DFT results

Q: What does EAM (force field) give for beta′-AgMg?
A: The volume is 20 Å³ per atom.
Measurements on it find a volume of 16.85 Å³/atom (diffraction).

Task: estimate the LDA result for AlN₃Sc₂ (space group Immm).
Answer: volume 10 Å³ per atom

Q: What does GGA-PBEsol give for B1 IRb?
A: The volume is 48 Å³ per atom.
In experiments on it, the volume is 49.47 Å³/atom (diffraction).

Q: What does PW91 give for BaCu₂O₂ (space group I4/mmm)?
A: The volume is 14 Å³ per atom.
In experiments on BaCu2O2 (I41/amd), the volume is 16.48 Å³/atom (diffraction).

Task: estimate the PET-OMat-S (machine-learned potential) result for BGaP₂ (space group P3m1) (biaxial ε_∥ = +1.2%, (0001) plane).
Answer: volume 16 Å³ per atom

Task: estimate the GGA-PBEsol result for AlRu₂Ti (space group P4/mmm).
Answer: volume 14 Å³ per atom

Q: What does GFN1-xTB (tight binding) give for graphite (C) (space group P6₃/mmc) (biaxial ε_∥ = +1.2%, (0001) plane)?
A: The volume is 9 Å³ per atom.
In the lab, unstrained C (P63/mmc) shows a volume of 8.82 Å³/atom (diffraction).

Task: estimate the GGA-PBEsol result for rutile F₂Zn (space group P4₂/mnm) (at 9 GPa).
Answer: volume 11 Å³ per atom
Measurements on F2Zn (P42/mnm) at ambient pressure find a volume of 11.55 Å³/atom (diffraction).

Task: estimate the GGA-PBE result for NiAs-type ScTe (uniaxial strain ε = +1.2% along [0001]).
Answer: volume 26 Å³ per atom

Q: What does GGA-PBE give for ScYAl2N4 (space group P4mm)?
A: The volume is 11 Å³ per atom.

Task: estimate the PBE+D3(BJ) result for CuAu-ordered AlGaAs2 (space group P-4m2).
Answer: volume 23 Å³ per atom

Task: estimate the PET-MAD-S 1.6 (machine-learned potential) result for marcasite-type FeSe₂ (biaxial ε_∥ = -1.2%, (100) plane).
Answer: volume 16 Å³ per atom
As measured, unstrained FeSe2 (Pnnm) has a volume of 16.48 Å³/atom (50 K, diffraction).

Task: estimate the revTPSS result for Cs₂I₆Pt (space group Fm3̄m).
Answer: volume 43 Å³ per atom
Measurements on it find a volume of 38.59 Å³/atom (diffraction).

Q: What does PET-OMat-S+D3(BJ) (machine-learned potential) give for periclase (MgO)?
A: The volume is 9 Å³ per atom.
In experiments on it, the volume is 9.35 Å³/atom (300 K, diffraction).

Task: estimate the PET-OMAD-S (machine-learned potential) result for cubic Laves phase Al₂La.
Answer: volume 22 Å³ per atom

Q: What does GGA-PBE give for alpha-Sn (at 1 GPa)?
A: The volume is 36 Å³ per atom.
Experimentally, Sn (Fd-3m) at ambient pressure has a volume of 34.19 Å³/atom (diffraction).